## tetragonal TiGaAl (P4/nmm, tetragonal), at the lattice parameters of HfGaAl
DFT-HSE06 results
density of states within about 0.2 eV of the Fermi level: 0.439 states/eV per atom

## hexagonal IrIn2 (P-62m, hexagonal)
DFT-HSE06 results
formation energy: -0.2 eV per atom

## tetragonal MnFe2Al3 (P4/mmm, tetragonal)
DFT-PBEsol results
magnetic moment: 0.5 μB per atom

## hexagonal KNbTe2 (P-6m2, hexagonal)
PET-OMat-S (machine-learned potential) results
remark: without LO-TO splitting
highest zone-center phonon: 249 cm⁻¹

## orthorhombic CaGa2O4 (Cmcm, orthorhombic)
DFT (LDA) results
volume: 10 Å³ per atom
expt.: CaGa2O4 (P21/c): volume = 13.29 Å³/atom (diffraction)

## cubic ZrTaTi2 (Fm-3m, cubic)
DFT-r2SCAN results
volume: 19 Å³ per atom

## monoclinic Mg2Zn2Se3Te (Cm, monoclinic)
HSEsol results
theoretical band gap: 2.4 eV

## monoclinic In3Ga3Sb2P4 (Cm, monoclinic), biaxial ε_∥ = +0.8%, (001) plane
DFT-HSE06 results
theoretical smallest direct gap: 0.719 eV